Crystal; Space group; Theory; Average volume per atom [Å^3/atom]; measured
PdAuSn2; No. 164; PET-MAD-S 1.6 (machine-learned potential); 21; -
CuAu-ordered GaAs0.5P0.5; -; GGA-PBEsol; 21; -
ordered K0.5Li0.5NbSe2; No. 164; GGA-PBEsol; 20; -
MnSbSe2I; C2/m; DFT-LDA; 25; volume = 27.15 Å³/atom (153 K, diffraction)
W5Mo2; No. 69; GGA-PBE; 16; -
Mo (molybdenum); -; WC; 15; volume = 15.58 Å³/atom (diffraction)
Cd2BrCl3; Fmm2; SevenNet-l3i5+D3(BJ) (machine-learned potential); 30; -
CdI2-type iron dibromide; -; rev-vdW-DF2; 24; volume = 25.63 Å³/atom (293 K, diffraction)